Simulation summary

Ta2MoO6 in P42/mnm by DFT-LDA → calculated band gap 0.00 eV
Ba3Bi2S8 in P-3m1 by HSE06 hybrid DFT → calculated band gap 1.25 eV
HfGe in Cmcm, (010) surface, 10.0 Å film by HSE06 hybrid DFT → calculated band gap 0.00 eV [measured: bulk HfGe (Pnma): band gap = 0 eV (metallic, no gap)]
CsKNa2Te2 in P-3m1, (10-10) surface, 13.9 Å film by HSE12 → calculated band gap 2.21 eV
TaTiRh2Cu8 in P-4m2 by r2SCAN meta-GGA → calculated band gap 0.00 eV
TiNb2Mo(110) surface in Fm-3m, 4.5 Å thin film by r²SCAN+SOC → calculated band gap 0.00 eV
AuAg2SiSe4 in I-42m by HSE06 hybrid DFT → calculated band gap 0.00 eV
ordered MoSe1.8Te0.2 in Cm by r²SCAN+D3(BJ) → calculated band gap 0.96 eV [measured: MoSe1.8Te0.2 (alloy, P63/mmc): optical gap = 1.49 eV (1 layer, photoluminescence peak)]
H3CdSI3 in P1, two-dimensional structure, 2 ML by r²SCAN+D3(BJ) → calculated band gap 2.64 eV
Nb3Ir5 in Amm2 by r2SCAN meta-GGA → calculated band gap 0.00 eV
BaSbAs(11-20) surface in P3m1, 9.6 Å thin film by HSE06 hybrid DFT → calculated band gap 0.00 eV
Y2ZrRh3(10-10) surface in P-3m1, 8.2 Å thin film by HSE06 hybrid DFT → calculated band gap 0.00 eV
BaMgBiH in P4/nmm, (100) surface, 4.7 Å film by EV93 → calculated band gap 0.94 eV
Ta4GaTe2Se2S4 in Imm2 by MS1 → calculated band gap 0.00 eV
Cu3Sn in I4/mmm by r2SCAN meta-GGA → calculated band gap 0.00 eV [measured: Cu3Sn (Cmcm): band gap = 0 eV (metallic, no gap)]
Ag3Sn, thin (100)-oriented layer, thickness ≈ 9 Å, indexed as {11-20} in the underlying hexagonal cell, Cu substituted for the outermost Ag by HSE06 hybrid DFT → calculated band gap 0.00 eV